First-principles data

We ran HSE06 on Hg2Nb2O7 (Fd-3m, No. 227) and found that its theoretical least direct gap is 2.63 eV.
When YAG (yttrium aluminum garnet) (Ia-3d, No. 230) is calculated with HSE06, the theoretical least direct gap is 6.26 eV. Experiment gives it a band gap of 8.0 eV.
When Ti11SnO24 (P-31m, No. 162) is calculated with HSE06, the theoretical least direct gap is 3.57 eV.
We ran HSE06 on Er6PtI10 (P-1, No. 2) (remark: 4f levels left out) and found that its theoretical least direct gap is 1.36 eV and its theoretical band gap with spin-orbit coupling is 1.19 eV.
We ran HSE06 on BaCd2As2 (I4/mmm) and found that its theoretical least direct gap is 0.70 eV. Experimentally, BaCd2As2 (CaAl2Si2-type trigonal, P-3m1) has a band gap of 0.4 eV (ceramic, four-probe electrical resistivity versus temperature).
We ran HSE06 on orthorhombic perovskite NdLuO3 (remark: 4f levels left out) and found that its theoretical least direct gap is 6.16 eV.
We ran HSE06 on TlIn3Se4 (I422, No. 97) and found that its theoretical least direct gap is 0.62 eV and its theoretical band gap with spin-orbit coupling is 0.50 eV.
When TeO3 (R-3c) is calculated with HSE06, the theoretical least direct gap is 2.95 eV.
We ran HSE06 on KNbO2 (P63/mmc) and found that its theoretical least direct gap is 2.27 eV.
We ran HSE06 on Sr9As16Te9 (Pmn21, No. 31) and found that its theoretical least direct gap is 0.92 eV and its theoretical band gap with spin-orbit coupling is 0.75 eV.
We ran HSE06 on PdSn3O8 (Cmmm, No. 65) and found that its theoretical least direct gap is 2.42 eV.
When Sr5V3O12I (P63/m) is calculated with HSE06, the theoretical least direct gap is 3.71 eV and the theoretical band gap with spin-orbit coupling is 3.62 eV.
We ran r²SCAN+rVV10 on BiSc2SbO8 (Cm, No. 8) and found that its theoretical least direct gap is 0.89 eV.
We ran HSE06 on 2H-MoSe2 (P63/mmc) and found that its theoretical least direct gap is 1.81 eV and its theoretical band gap with spin-orbit coupling is 1.57 eV. Experimentally, it has a smallest direct gap of 1.57 eV (300 K, A exciton transition energy, exciton binding not added) and a band gap of 1.1 eV (2H, indirect, bulk).
When SrGa2Si2O8 (C2/c, No. 15) is calculated with HSE06, the theoretical least direct gap is 5.90 eV.
When AsP3S6 (P-1, No. 2) is calculated with HSE06+D3, the theoretical least direct gap is 2.97 eV, the theoretical band gap with spin-orbit coupling is 2.72 eV, the density is 2.82 g/cm³ and the energy above competing phases is 26 meV/atom.
When HoPaO4 (I41/amd, No. 141) is calculated with HSE06 (remark: 4f levels left out), the theoretical least direct gap is 4.68 eV.
We ran HSE06 on CuGeTeO6 (C2, No. 5) and found that its theoretical least direct gap is 3.63 eV.
We ran HSE06 on K2CuNbOTe3 (P21/c, No. 14) and found that its theoretical least direct gap is 2.07 eV and its theoretical band gap with spin-orbit coupling is 2.00 eV.
We ran HSE06 on (H3O)3(NO2)(NO3)4 (P63, No. 173) and found that its theoretical least direct gap is 4.02 eV.
We ran r²SCAN+U on Mo3O8 (P21/m, No. 11) and found that its theoretical least direct gap is 1.27 eV.
When Cs7InAs8S16 (P1, No. 1) is calculated with HSE06, the theoretical least direct gap is 2.48 eV.
When zinc-blende magnesium selenide is calculated with HSEsol, the theoretical least direct gap is 3.55 eV, the density is 3.31 g/cm³ and the energy above competing phases is 32 meV/atom. When it is measured, the band gap is 4.0 eV (zincblende). When MgSe (rock salt, Fm-3m) is measured, the density is 4.21 g/cm³.
When Na3AgMo2O8 (R-3m) is calculated with HSE06, the theoretical least direct gap is 4.37 eV and the theoretical band gap with spin-orbit coupling is 4.24 eV.